{"compound": "InGaN2", "space_group": "P3m1", "method": "HSE06@PBE", "calculated electronic band gap [eV]": 1.27, "measured": "In0.5Ga0.5N (alloy, wurtzite, P63mc): band gap 1.75 eV (film, 295 K, optical absorption)"}
{"compound": "MgCd2ZnS4", "space_group": "P3m1", "system": "uniaxial strain ε = -1% along [1-100]", "method": "GGA-PBEsol", "electron effective mass [m_e]": 0.17}
{"compound": "Hf5ZrN6", "space_group": "P-6m2", "system": "-3.6% equibiaxial strain in (11-20)", "method": "GGA-PBE", "density of states within about 0.4 eV of the Fermi energy [states/eV per atom]": 0.214, "strain energy [meV/atom]": 60.50, "direction-averaged in-plane stress σip (positive for tension) [GPa]": -23.72}
{"compound": "GaAlNP", "space_group": "Pmc21", "method": "GGA-PBE", "crystallographic density Dx [g/cm3]": 3.817, "avg. NN distance rNN [Å]": 2.067, "length of lattice vector a [Å]": 3.496, "cell parameter along the b axis [Å]": 6.118, "c [Å]": 5.763, "mean P-site bond distance (CN = 4) [Å]": 2.341}
{"compound": "Cs2K3CuO2Te", "space_group": "P-4m2", "method": "GGA-PBEsol", "remark": "doubtful", "reciprocal of the direction-averaged inverse hole effective mass [m_e]": 1.974}
{"compound": "Ti3Mo5N8", "space_group": "Pmm2", "method": "PET-MAD-S 1.6 (machine-learned potential)", "cell volume per atom [Å³ per atom]": 9.9}
{"compound": "gallium phosphide", "space_group": "R-3m", "method": "MACE-MPA-0 (machine-learned potential)", "cell volume per atom [Å³ per atom]": 20.6, "measured": "GaP (F-43m): volume 20.24 Å³/atom (diffraction)"}
{"compound": "LaCeB8C4", "space_group": "I4/mmm", "method": "PET-OMat-S (machine-learned potential)", "remark": "without LO-TO splitting", "highest Γ-point phonon frequency [cm-1]": 1328}
{"compound": "hexagonal zinc metatitanate", "method": "HSEsol", "calculated minimum direct energy gap [eV]": 4.696, "measured": "band gap 3.1 eV"}
{"compound": "indium nitride", "method": "GGA-PBE", "C44 [GPa]": 47.12, "νH": 0.309, "empirical Vickers hardness estimate [GPa]": 8.039, "longitudinal sound velocity vl (polycrystalline) [km s⁻¹]": 5.379, "vt (polycrystal) [km s⁻¹]": 2.830, "elastic Debye temperature θD [K]": 373.2, "measured": "nanoindentation hardness 8.8 GPa (295 K, nanoindentation on the basal faces), Debye temperature 660 K (wurtzite, calorimetric, calorimetry); InN (P63mc): C44 55 GPa (film, grazing-incidence inelastic x-ray scattering)"}
{"compound": "strontium oxide", "space_group": "Fm-3m", "system": "in the BaO lattice", "method": "revPBE+D3(BJ)", "bulk modulus B [GPa]": 26, "measured": "unstrained SrO (rocksalt, Fm-3m): bulk modulus 88 GPa (adiabatic)"}
{"compound": "AuAgIn6", "space_group": "R-3m", "method": "LAK", "density of states within about 0.2 eV of the Fermi energy [states/eV per atom]": 0.406}
{"compound": "CsSnCl2Br", "space_group": "P4/mmm", "system": "+1% biaxial strain in the (001) plane", "method": "PET-OMAD-S (machine-learned potential)", "strain energy [meV/atom]": 1.331, "direction-averaged in-plane stress σip (positive for tension) [GPa]": 0.595}
{"compound": "Co3NiSi8", "space_group": "R-3m", "method": "PET-OMAD-S (machine-learned potential)", "cell volume per atom [Å³ per atom]": 12.6}
{"compound": "MgZn4CdTe6", "space_group": "C2", "method": "PBE+D3", "calculated electronic band gap [eV]": 1.30}
{"compound": "TiGeSi2N4O2", "space_group": "P1", "system": "uniaxial strain ε = +1% along [010]", "method": "PET-OMAD-S (machine-learned potential)", "strain energy [meV/atom]": 0.658, "uniaxial stress (tension positive) [GPa]": 1.492}
{"compound": "GeSiO4", "space_group": "P2/c", "system": "+1% equibiaxial strain in (001)", "method": "HSE06@PBE", "calculated minimum direct energy gap [eV]": 4.570}
{"compound": "demicheleite-(Cl) (bismuth sulfochloride)", "space_group": "Pnma", "system": "+1% equibiaxial strain in (001)", "method": "r²SCAN", "calculated minimum direct energy gap [eV]": 2.195, "measured": "unstrained BiSCl (SbSI type, Pnma): band gap 1.89 eV"}
{"compound": "SiGe5N8", "space_group": "Pm", "system": "-0.75% equibiaxial strain in (010)", "method": "GGA-PBEsol", "cell volume per atom [Å³ per atom]": 12.1}
{"compound": "Li3Cu4NbO8", "space_group": "C2/m", "system": "+2.4% uniaxial strain along [001]", "method": "MACE-MPA-0 (machine-learned potential)", "strain energy [meV/atom]": 2.459, "uniaxial stress (tension positive) [GPa]": 3.151}
{"compound": "Ta3WC2", "space_group": "P-3m1", "system": "ordered P-3m1 structure with 25% unlike-atom pairs", "method": "r²SCAN", "cell volume per atom [Å³ per atom]": 13.5}
{"compound": "MgCd2SeTe2", "space_group": "P3m1", "system": "uniaxial strain ε = -0.8% along [1-100]", "method": "GGA-PBEsol", "strain energy [meV/atom]": 0.298, "uniaxial stress (tension positive) [GPa]": -0.333}
{"compound": "CuSn3", "space_group": "P63/mmc", "method": "GGA-PBE", "density of states within about 0.2 eV of the Fermi energy [states/eV per atom]": 0.574}
{"compound": "K4PbP2", "space_group": "R-3m", "method": "GGA-PBEsol", "E_f [eV atom⁻¹]": -0.10}